Calculated properties

## tetragonal Co1 Ni2 V3 (space group #123)
PET-OMat-S (machine-learned potential) results
E_form: -0.18 eV atom⁻¹

## hexagonal Ir6 Mn1 W1 (space group #187)
PET-OMat-S (machine-learned potential) results
remark: not the ground state
E_form: -0.27 eV atom⁻¹

## triclinic Ag2 Cd1 Ge1 S3 Te1 (space group #1)
PET-OMat-S (machine-learned potential) results
E_form: -0.30 eV atom⁻¹

## tetragonal Al1 Fe1 Ge1 (space group #131)
r2SCAN+rVV10 results
E_form: 0.02 eV atom⁻¹

## cubic spinel Zn2GeO4 (space group Fd-3m)
SevenNet-l3i5 (machine-learned potential) results
E_form: -1.49 eV atom⁻¹

## rhombohedral B2 Ga2 In1 P5 (space group #160)
HSE06 results
E_form: -0.12 eV atom⁻¹

## orthorhombic Al1 Fe1 (space group #74)
rMS-RPBEl results
remark: doubtful: it includes the strain energy of another functional's geometry
E_form: -0.27 eV atom⁻¹
experiment: Al1 Fe1 (Pm-3m): formation enthalpy -50 kJ/mol (thermochemical measurement)

## La3PSe2 (space group Immm)
r2SCAN+SOC results
E_form: -2.18 eV atom⁻¹